Simulation summary

MACE-MPA-0 (machine-learned potential) predicts that the monoclinic Ba2Nb2O7 (110) surface (C2/m) (12.4 Å film) has a surface energy σ of 0.46 J m⁻².
r2SCAN predicts that a neutral O interstitial defect (O_i) in trigonal Cr2Ti3NbN6 (P3m1) (48-atom cell) has a max. displacement of host atoms of 0.281 Å.
PBEsol predicts that Cl incorporated on the Se sublattice (Cl_Se) in orthorhombic Ca4N2Se (Cmcm) (1 in 4) (remark: doubtful: the moment doesn't fit the electron count, so bands are partly filled on this k-mesh) has a total magnetization of the cell of 0.767 Bohr magnetons and a largest on-site spin moment of 0.057 Bohr magnetons.
N12 gives P incorporated on the Si sublattice (P_Si) in orthorhombic Ca3SiO (Imma) (1 in 8) (remark: doubtful) an energy of substitution of -0.82 eV.
HLE17 gives the tetragonal Ag2TeI4 (100) surface (I4/m) (4.0 Å film) a work function of 7.05 eV.
PBEsol predicts that a (001) surface slab of Y5InTe4 (about 9 Å thick (on the ordered crystal's own axes), with Ga for the outermost In) has a mean nearest-neighbour distance of 2.945 Å, a separation of the outermost nuclei along the surface normal of 6.416 Å and a shortest interatomic distance between a substituted site and the remainder of the film of 2.856 Å.
OFR2 gives monoclinic BaH2O7Br2 (C2/c) an enthalpy of formation of -0.83 eV/atom. Experiment gives it a formation enthalpy of -1050 kJ/mol (compiled standard thermodynamic table).
HSE06 predicts that S substituting for As (site 1 of 3) in SrPt4As6 (C2/c) (1 in 24) (remark: doubtful: it includes the strain energy of another functional's geometry) has an energy of substitution of 0.84 eV.
r2SCAN+D3(BJ) gives a two-dimensional (2D) nanosheet of monoclinic ordered In0.5Ga0.5Se0.75Te0.25 (Pm) (2 layers) (remark: doubtful) a conduction band minimum below the vacuum level of 4.41 eV.
PBEsol gives Fe incorporated on the Ni sublattice (Fe_Ni) (site 2 of 2) in monoclinic Ni2CuAl4 (C2/m) (12.5% Fe) a N(E) within ~0.4 eV of E_F of 0.353 states/eV per atom, a spin polarization near the Fermi level of -2.51 %, a total magnetization of the cell of 0.912 Bohr magnetons and a largest on-site spin moment of 0.800 Bohr magnetons.
HSE06 gives orthorhombic Bi2S2Se (Immm) a calculated min. direct gap of 1.467 eV.
MACE-MPA-0 (machine-learned potential) predicts that a neutral Ge antisite on the Si site (Ge_Si) (site 2 of 2) in orthorhombic ordered Sn0.25Si0.25Ge0.5 (Pmc21) (32-atom cell, from the pure elements) has an E_f of -0.16 eV.
r2SCAN predicts that Sn substituting for Bi (site 1 of 2) in Bi3InTe6 (Cmc21) (1 in 12) has a unit-cell edge length a of 12.61 Å, a b of 15.89 Å, a c-axis lattice parameter of 7.362 Å, a mean dopant–neighbour distance over the 7 closest atoms of 3.277 Å and a lattice volume change on a per-atom basis of 0.819 %.
HSE06 predicts that I substituting for Te in Mg2Cd2S3Te (R3m) (1 in 4) (remark: doubtful) has an energy of substitution of 0.91 eV.
optB86b-vdW gives Cs incorporated on the Rb sublattice (Cs_Rb) (site 1 of 3) in monoclinic ordered Rb1.5K0.5AuSb (Pm) (1 in 12) (remark: doubtful: it includes the strain energy of another functional's geometry) an energy of substitution of -0.06 eV.
r2SCAN gives the (001) surface of YAu4 (C2/m) (9.4 Å film) a surface energy σ of 1.10 J m⁻².
r2SCAN+rVV10 gives Re incorporated on the Ag sublattice (Re_Ag) in cubic AgBC4N4 (P-43m) (1 in 4) (remark: doubtful: the run may have ended in a false, metastable or unconverged electronic or spin state) a calculated electronic gap between occupied and empty levels of 0.000 eV.
HSE06 gives a substitutional Mg atom (Mg_Al) in tetragonal Al (I4/mmm) (1 in 36) a N(E) within ~0.4 eV of E_F of 0.332 states/eV per atom.
HISS gives the tetragonal ordered PdIn0.5Al0.5 (110) surface (P4/mmm) (17.3 Å film) a calculated band gap of 0.00 eV.
TM gives rhombohedral CaYSeS (R3m) (remark: doubtful: it includes the strain energy of another functional's geometry) an enthalpy of formation of -2.09 eV/atom.
SCAN+rVV10 gives trigonal Sr3HfFe2O9 (P-3m1) a calculated band gap of 0.00 eV.
PBEsol predicts that Ti incorporated on the Zn sublattice (Ti_Zn) (site 3 of 8) in trigonal ZnS (P3m1) (1 in 24) has a calculated widest DOS gap near the Fermi level E_F of 1.769 eV and a calculated electronic gap between occupied and empty levels of 0.000 eV. In experiments on undoped ZnS (β, F-43m), the band gap is 3.6 eV (0 K).
LDA predicts that a two-dimensional (2D) nanosheet of monoclinic ordered WS1.5Se0.5 (P21/m) (2 layers) has a valence band maximum below the vacuum level of 5.16 eV.
TM predicts that tetragonal Ir3ZnGa2 (P4/mmm) (remark: doubtful: it includes the strain energy of another functional's geometry) has an enthalpy of formation of -0.44 eV/atom.